| crystal | space group | case | experiment | method | remark | result |
|---|---|---|---|---|---|---|
| trigonal Pb2SeCTe5 | P3m1 | - | - | vdW-DF-cx | - | calculated band gap 0.00 eV |
| hexagonal BN (boron nitride) | P-6m2 | +4.5% isotropic strain within the (0001) plane | - | vdW-DF | - | lowest optical phonon at the zone centre (negative if imaginary) 75.28 cm⁻¹ |
| orthorhombic RuGdGe | Pnma | - | - | PBE+U | - | largest spin moment on one atom 6.940 μB |
| orthorhombic Li3VO4 (trilithium vanadate) | Pmn21 | +0.75% isotropic strain within the (001) plane | unstrained Li3VO4 (Pmn21): highest zone-centre phonon = 884 cm⁻¹ (powder, infrared absorption) | DFT (PBEsol) | without LO-TO splitting | highest zone-center phonon 841 cm-1 |
| orthorhombic NiFe3B2 | Cmcm | - | - | PET-OMat-S (machine-learned potential) | without LO-TO splitting | highest zone-center phonon 524 cm-1 |
| hexagonal HfIn2MgO6 | P-6m2 | - | - | MACE-MPA-0 (machine-learned potential) | - | elastic constant C11 177.4 GPa; elastic constant C12 182.8 GPa; elastic constant C13 91.50 GPa; elastic constant C33 192.2 GPa; elastic constant C44 50.76 GPa |
| trigonal Al3FePt4 | P3m1 | - | - | MACE-MPA-0 (machine-learned potential) | - | formation energy -0.56 eV/atom |
| rhombohedral Ni3FeS8 | R-3 | - | - | MACE-MPA-0 (machine-learned potential) | - | shear modulus (Hill average) 66.27 GPa; Young's modulus (Hill average) 166.6 GPa; elastic constant C11 207.6 GPa; elastic constant C12 72.39 GPa; elastic constant C13 66.80 GPa; elastic constant C33 200.8 GPa |
| MgFe6Ga6 | P6/mmm | - | - | MACE-MPA-0 (machine-learned potential) | - | bulk modulus 112 GPa |
| tetragonal TaSbO5 | I4mm | at 12 GPa | - | DFT (PBEsol) | - | volume 16.9 Å³/atom |
| AgReO4 | I41/a | - | - | RPBE | - | calculated smallest direct gap 2.535 eV |
| trigonal Mo3Hf3C4Si2 | P-3m1 | - | - | SevenNet-l3i5 (machine-learned potential) | - | bulk modulus 210 GPa |
| orthorhombic SnCu3Ag3Sb | Pmm2 | - | - | DFT (PBEsol) | - | lattice constant a 4.460 Å; lattice constant b 5.796 Å; lattice constant c 5.074 Å; density 9.556 g/cm³; mean distance to the nearest neighbour 2.759 Å |
| Pb3HgSe4 | R-3m | - | - | GFN1-xTB (tight binding) | doubtful: the cell is unstable against strain in DFT | shear modulus (Hill average) 40.54 GPa; Young's modulus (Hill average) 105.4 GPa; elastic constant C11 134.6 GPa; elastic constant C12 49.66 GPa; elastic constant C13 74.91 GPa; elastic constant C33 121.8 GPa |
| Ti2ZrTaSi4 | Pm | - | - | PET-OMat-S (machine-learned potential) | - | lowest optical phonon at the zone centre (negative if imaginary) 135.4 cm⁻¹ |
| orthorhombic Sn2Cu3Co3 | Pmm2 | - | - | MACE-MPA-0 (machine-learned potential) | - | volume 13.5 Å³/atom |
| Cu6P3As | R-3m | - | - | PET-OMAD-S (machine-learned potential) | - | volume 15.4 Å³/atom |
| hexagonal WTiCP | P-6m2 | - | - | PET-MAD-S 1.6 (machine-learned potential) | - | bulk modulus 226 GPa |
| dolomite-type CaB2SnO6 | - | - | - | optB88-vdW | doubtful | hole mass (harmonic mean over directions) 2.897 m_e |
| MoGeSi | P4/mmm | +0.75% biaxial strain in the (001) plane | - | WC | - | density of states within about 0.2 eV of the Fermi level 0.141 states/eV per atom |
| C7Si5 | P3m1 | - | - | DFT-LDA | - | density of states within about 0.4 eV of the Fermi level 0.183 states/eV per atom |
| B11 AgTi | P4/nmm | - | - | DFT (PBE) | - | density of states within about 0.2 eV of the Fermi level 0.510 states/eV per atom |
| trigonal NbTaC | P-3m1 | -0.75% isotropic strain within the (11-20) plane | - | DFT (PBE) | without LO-TO splitting | highest zone-center phonon 647 cm-1 |
| LaMn2Ge2 | I4/mmm | +2.25% shear strain between [001] and [100] | - | PET-OMat-S (machine-learned potential) | - | energy relative to the unstrained cell 2.158 meV/atom; shear stress 1.664 GPa |